Calculated properties

[DFT (r2SCAN)] Pt8Mn2Si3 in I4/mmm, #139: E_form = -0.75 eV per atom
[r2SCAN+U] CrFe3O6 in P-1, #2: magnetic moment = 0.20 μ_B/atom
[DFT (r2SCAN)] BaNi2Ga2 in I4/mmm: magnetic moment = 0.00 μ_B/atom
[DFT (r2SCAN)] Tl2Fe3O11S2 in P321, #150: magnetic moment = 0.22 μ_B/atom
[DFT (r2SCAN)] Sn4FeMn in P4/nbm, #125: shear modulus = 49 GPa, Young's modulus E = 118 GPa
[DFT (PBE)] Zn12Y in I4/mmm, #139: E_form = -0.18 eV per atom
[DFT (r2SCAN)] CsPaSe3 in Pm-3m: magnetic moment = 0.00 μ_B/atom
[DFT (r2SCAN)] Ni6Ge2As in P-62m, #189: D_calc = 8.83 g/cm³, formation energy ΔEcp relative to the most competing phases = 11 meV per atom, E_coh = 4.53 eV per atom, electronic DOS g(EF) = 0.22 per eV per atom
[hybrid DFT (HSE06)] AgCsF3 perovskite in I4/mcm, #140: theoretical direct gap Eg^dir = 2.17 eV, D_calc = 5.25 g/cm³
[DFT (PBE)] SrPt5 in P6/mmm: volume per atom = 19.1 Å³ per atom; vs lab value: volume = 18.35 Å³/atom (diffraction)
[DFT (PBE)] CoAsS in Pmn21: compression modulus = 135 GPa
[DFT (PBE)] PtMgSm2O6 in P21/c, #14 (remark: 4f moments left out): magnetic moment = 0.00 μ_B/atom